[GGA-PBEsol] Al₃CoCr₂ (P4/mmm) (remark: not the ground state): lowest zone-center optical phonon frequency (negative if imaginary) = 167.4 cm-1
[Tersoff (force field)] low quartz (SiO₂): V/N = 13.7 Å^3/atom [measured: volume 12.54 Å³/atom (diffraction)]
[GGA-PBEsol] MgKRbH₄ (I4mm), under 5 GPa: lowest zone-center optical phonon frequency (negative if imaginary) = 108.8 cm-1, mean electronic dielectric constant ε∞ = 3.488, long-wavelength refractive index n∞ averaged over polarisation directions = 1.868, signed birefringence (nε − nω) = -0.028
[GGA-PBEsol] Li6PO5Br (F-43m): static relative permittivity = 9.8
[GGA-PBEsol] InAl4PAs4 (R3m), -1.5% uniaxial strain along [0001]: lowest zone-center optical phonon frequency (negative if imaginary) = 38.81 cm-1
[DFT-LDA] GeSb₂S₄ (R3̄m): calculated min. direct gap = 0.420 eV
[PET-OMAD-S (machine-learned potential)] Nb3In (Pm-3n), -1% biaxial strain in the (110) plane: V/N = 18.1 Å^3/atom [measured: unstrained Nb3In (Pm-3n): volume 18.64 Å³/atom (diffraction)]
[r²SCAN+D3(BJ)] SrMgZnIn2 (I-4m2): DOS near EF (about ±0.2 eV) = 0.426 states/eV per atom
[GGA-PBEsol] MgHg2Te3 (Imm2): V/N = 34.1 Å^3/atom
[r²SCAN+SOC] Ga₃InP₃Sb (R3m): V/N = 23.7 Å^3/atom
[GAM] VLuO₄ (Cmcm): calculated min. direct gap = 3.242 eV [measured: VLuO4 (I41/amd): band gap 3.79 eV (normal-incidence reflectance maximum)]
[PET-OMat-S (machine-learned potential)] Nb₂TaZrN₄ (P4mm): second-order elastic constant C44 = 50.96 GPa, polycrystalline Poisson's ratio ν (Hill average) = 0.336, longitudinal sound speed in the polycrystalline material = 6.651 km s⁻¹, polycrystalline transverse sound velocity = 3.307 km s⁻¹, Debye temperature (elastic) = 493.2 K